DFT results

| formula | space group | system | method | remark | result | experiment |
|---|---|---|---|---|---|---|
| ordered InP0.75Sb0.25 | P3m1 | - | PET-OMat-S (machine-learned potential) | - | elastic constant C44 21.55 GPa | - |
| Mo9PtCoCu | P4mm | - | MACE-MPA-0 (machine-learned potential) | - | elastic constant C44 79.56 GPa; Poisson's ratio (Hill average) 0.408; longitudinal speed of sound in a polycrystal 5.228 km/s; transverse speed of sound in a polycrystal 2.058 km/s; elastic Debye temperature 282.1 K | - |
| Sc2BiAlO6 | R3 | - | SevenNet-0 (machine-learned potential) | - | elastic constant C44 61.89 GPa | - |
| MnFeNi4Pt2 | P-4m2 | - | PET-OMat-S (machine-learned potential) | - | elastic constant C44 118.2 GPa | - |
| rutile SnO2 | P42/mnm | started as rutile | rigid-ion Morse (force field) | - | elastic constant C44 125.5 GPa | C44 = 103.1 GPa (single crystal, 300 K) |
| CsGeBrI2 | P4/mmm | - | PET-MAD-S 1.6 (machine-learned potential) | - | elastic constant C44 9.93 GPa; Poisson's ratio (Hill average) 0.260; longitudinal speed of sound in a polycrystal 2.824 km/s; transverse speed of sound in a polycrystal 1.609 km/s; elastic Debye temperature 156.8 K | - |
| ordered Ga0.5Al0.5Bi | P3m1 | - | MACE-MPA-0 (machine-learned potential) | - | elastic constant C44 15.69 GPa; Poisson's ratio (Hill average) 0.331; longitudinal speed of sound in a polycrystal 3.221 km/s; transverse speed of sound in a polycrystal 1.619 km/s; elastic Debye temperature 168.5 K | - |
| ordered Ta0.4Nb0.6P | P-6m2 | - | PET-OMat-S (machine-learned potential) | - | elastic constant C44 182.1 GPa; Poisson's ratio (Hill average) 0.241; longitudinal speed of sound in a polycrystal 6.529 km/s; transverse speed of sound in a polycrystal 3.813 km/s; elastic Debye temperature 498.6 K | - |
| Mg3BiH3 | Pm-3m | - | GGA-PBEsol | - | elastic constant C44 18.06 GPa; Poisson's ratio (Hill average) 0.239; longitudinal speed of sound in a polycrystal 4.623 km/s; transverse speed of sound in a polycrystal 2.706 km/s; elastic Debye temperature 323.4 K | - |
| Ga3PAs2 | P3m1 | - | MACE-MPA-0 (machine-learned potential) | - | elastic constant C44 34.16 GPa; Poisson's ratio (Hill average) 0.273; Vickers hardness (empirical estimate) 5.775 GPa; longitudinal speed of sound in a polycrystal 5.073 km/s; transverse speed of sound in a polycrystal 2.835 km/s; elastic Debye temperature 331.9 K | - |
| MnFe2Pt | P3m1 | - | SevenNet-0 (machine-learned potential) | - | elastic constant C44 32.09 GPa; Poisson's ratio (Hill average) 0.344; longitudinal speed of sound in a polycrystal 4.306 km/s; transverse speed of sound in a polycrystal 2.099 km/s; elastic Debye temperature 299.7 K | - |
| CuAu-I-type GaAs0.5Sb0.5 | - | - | GGA-PBEsol | - | elastic constant C44 41.47 GPa; Poisson's ratio (Hill average) 0.268; Vickers hardness (empirical estimate) 4.931 GPa; longitudinal speed of sound in a polycrystal 4.360 km/s; transverse speed of sound in a polycrystal 2.455 km/s; elastic Debye temperature 275.4 K | - |
| MoTi2Al | Fm-3m | - | LDA | - | elastic constant C44 48.37 GPa; Poisson's ratio (Hill average) 0.376; longitudinal speed of sound in a polycrystal 6.191 km/s; transverse speed of sound in a polycrystal 2.763 km/s; elastic Debye temperature 375.2 K | - |
| Sr3AlNbO7 | I4mm | - | SevenNet-l3i5 (machine-learned potential) | - | elastic constant C44 64.79 GPa | - |
| CaCdCo5Zn5 | P3m1 | - | MACE-MPA-0 (machine-learned potential) | - | elastic constant C44 37.50 GPa | - |
| InGaN2 | P3m1 | - | SevenNet-l3i5+D3(BJ) (machine-learned potential) | - | elastic constant C44 54.02 GPa; Poisson's ratio (Hill average) 0.310; Vickers hardness (empirical estimate) 9.599 GPa; longitudinal speed of sound in a polycrystal 5.961 km/s; transverse speed of sound in a polycrystal 3.129 km/s; elastic Debye temperature 436.6 K | - |
| NbN (niobium mononitride) | I4_1md | - | PET-MAD-S 1.6 (machine-learned potential) | - | elastic constant C44 194.8 GPa; Poisson's ratio (Hill average) 0.211; longitudinal speed of sound in a polycrystal 8.461 km/s; transverse speed of sound in a polycrystal 5.121 km/s; elastic Debye temperature 759.8 K | NbN (hexagonal epsilon-NbN, P63/mmc): Poisson's ratio = 0.272 (ceramic, 300 K, ultrasonic interferometry), longitudinal speed of sound = 8.77 km/s (ceramic, 300 K, ultrasonic interferometry), transverse speed of sound = 4.91 km/s (ceramic, 300 K, ultrasonic interferometry), Debye temperature = 738 K (ceramic, 300 K, from elastic constants, ultrasonic interferometry) |
| ordered Ga0.125Al0.875 | P4/mmm | - | PET-OMAD-S (machine-learned potential) | - | elastic constant C44 33.84 GPa | - |
| ordered Cd0.2Mg0.8S | R3m | - | MACE-MPA-0 (machine-learned potential) | - | elastic constant C44 15.57 GPa | - |
| ordered Sn1.5Ge1.5N4 | R-3m | - | SevenNet-0 (machine-learned potential) | - | elastic constant C44 73.13 GPa; Poisson's ratio (Hill average) 0.295; Vickers hardness (empirical estimate) 12.34 GPa; longitudinal speed of sound in a polycrystal 6.429 km/s; transverse speed of sound in a polycrystal 3.468 km/s; elastic Debye temperature 503.8 K | - |
| rock-salt lanthanum bismuthide | - | at the lattice parameters of LaSb | GGA-PBE | - | elastic constant C44 15.19 GPa | - |
| Cd3SSeTe | P3m1 | - | PET-OMat-S+D3(BJ) (machine-learned potential) | - | elastic constant C44 11.91 GPa; Poisson's ratio (Hill average) 0.370; longitudinal speed of sound in a polycrystal 3.480 km/s; transverse speed of sound in a polycrystal 1.581 km/s; elastic Debye temperature 172.0 K | - |
| Ba2OTe | R-3m | - | GGA-PBE | - | elastic constant C44 24.22 GPa; shear modulus (Hill average) 8.11 GPa; Young's modulus (Hill average) 22.79 GPa; Poisson's ratio (Hill average) 0.405 | - |
| TiWC | P3m1 | - | PET-OMat-S (machine-learned potential) | - | elastic constant C44 88.12 GPa; Poisson's ratio (Hill average) 0.290; longitudinal speed of sound in a polycrystal 5.880 km/s; transverse speed of sound in a polycrystal 3.195 km/s; elastic Debye temperature 455.3 K | - |
| ordered InAs0.2Sb0.8 | R3m | - | PET-OMAD-S (machine-learned potential) | - | elastic constant C44 18.05 GPa; Poisson's ratio (Hill average) 0.293; Vickers hardness (empirical estimate) 3.122 GPa; longitudinal speed of sound in a polycrystal 3.533 km/s; transverse speed of sound in a polycrystal 1.911 km/s; elastic Debye temperature 197.3 K | - |
| Na6InAuS4 | R-3 | - | PET-OMat-S (machine-learned potential) | - | elastic constant C44 6.20 GPa | - |
| Ti4InAlC2 | P-6m2 | - | PET-OMat-S (machine-learned potential) | - | elastic constant C44 87.59 GPa | - |
| BaSr2Nb3O9 | P4/mmm | - | MACE-MPA-0 (machine-learned potential) | - | elastic constant C44 54.02 GPa; Poisson's ratio (Hill average) 0.307; longitudinal speed of sound in a polycrystal 6.693 km/s; transverse speed of sound in a polycrystal 3.534 km/s; elastic Debye temperature 490.3 K | - |
| ordered Mg0.5Zn0.5Se | P3m1 | - | SevenNet-l3i5 (machine-learned potential) | - | elastic constant C44 14.53 GPa; Poisson's ratio (Hill average) 0.341; longitudinal speed of sound in a polycrystal 4.202 km/s; transverse speed of sound in a polycrystal 2.065 km/s; elastic Debye temperature 234.9 K | - |
| Ta4CrC5 | R-3m | - | SevenNet-l3i5 (machine-learned potential) | - | elastic constant C44 171.3 GPa | - |
| HfNbN2 | P-6m2 | - | SevenNet-0 (machine-learned potential) | - | elastic constant C44 117.1 GPa; Poisson's ratio (Hill average) 0.352; longitudinal speed of sound in a polycrystal 6.163 km/s; transverse speed of sound in a polycrystal 2.944 km/s; elastic Debye temperature 439.8 K | - |
| AgPdMn2As2 | P-4m2 | - | SevenNet-l3i5 (machine-learned potential) | not the ground state | elastic constant C44 4.66 GPa; Poisson's ratio (Hill average) 0.437 | - |